B2NP [#160], +3% biaxial strain in the (0001) plane, other dimensions held by PW91 -> calculated min. direct gap 1.152 eV
hexagonal Li3Sb by PBE+D3 -> calculated min. direct gap 1.947 eV; vs experiment: Li3Sb (Fm-3m): smallest direct gap = 3.1 eV (film, optical)
Na2H2BiI [#6] by HSE06@PBE -> calculated min. direct gap 1.658 eV
α-cristobalite SiO2 [#92] by PBE+D3 -> calculated min. direct gap 5.661 eV; vs experiment: SiO2 (P42/mnm): optical gap = 8.75 eV (single crystal, 290 K, optical absorption threshold)
Sc3InN4 [Cmmm], +2% uniaxial strain along [001] by revPBE -> calculated min. direct gap 0.775 eV
Cd2GeSiO6 [#146], +0.8% uniaxial strain along [0001] by HSE06 -> calculated min. direct gap 3.843 eV
ordered Ga0.5Al0.5Sb [#156] by rSCAN -> calculated min. direct gap 0.531 eV
ordered Sn0.125Si0.875 [#215] by GW (G0W0 from PBE) -> calculated min. direct gap 0.665 eV
In4ZnCdO8 [#216] by PBE0@PBE -> calculated min. direct gap 3.440 eV
stannite SnZnCu2Se4, at 6 GPa by PBE0 -> calculated min. direct gap 1.468 eV; vs experiment: SnZnCu2Se4 (kesterite, I-4) at ambient pressure: band gap = 1.0 eV (approximate value)
InGa3N4 [P-6m2] by HSE06@PBE -> calculated min. direct gap 1.705 eV; vs experiment: In0.25Ga0.75N (alloy, wurtzite, P63mc): band gap = 2.71 eV (film, spectroscopic ellipsometry)
Sn3S4Se2, nanosheet, +1.5% uniaxial strain in its plane, at right angles to a shortest lattice vector by WC -> calculated min. direct gap 0.971 eV